Simulation summary

vdW-DF gives CdHgSSe in P3m1 (remark: without LO-TO splitting) a top optical phonon of 279 cm⁻¹.
revPBE gives Li2CdPb in Fm-3m (remark: without LO-TO splitting) a top optical phonon of 260 cm⁻¹.
EAM (force field) predicts that TiWCo6 in P4/mmm (remark: without LO-TO splitting) has a top optical phonon of 318 cm⁻¹.
PBEsol predicts that wurtzite CdS in P63mc (remark: without LO-TO splitting) has a top optical phonon of 295 cm⁻¹. In experiments on CdS (F-43m), the highest zone-centre phonon is 246 cm⁻¹ (film, 4.1 nm, 100 K, in situ resonant Raman).
SevenNet-l3i5 (machine-learned potential) predicts that SnPb2Se2Te in P-3m1 (remark: without LO-TO splitting) has a top optical phonon of 148 cm⁻¹.
GFN1-xTB (tight binding) gives GeSi3 in R3m (remark: without LO-TO splitting) a top optical phonon of 443 cm⁻¹. In experiments on Si0.75Ge0.25 (diamond-type random alloy, Fd-3m), the highest zone-centre phonon is 502 cm⁻¹ (film, 300 K, Raman scattering).
RPBE predicts that MgGeN2 in P3m1 (remark: without LO-TO splitting) has a top optical phonon of 763 cm⁻¹.
PET-MAD-S 1.6 (machine-learned potential) gives NbMoN2 in P-6m2 (remark: without LO-TO splitting) a top optical phonon of 630 cm⁻¹.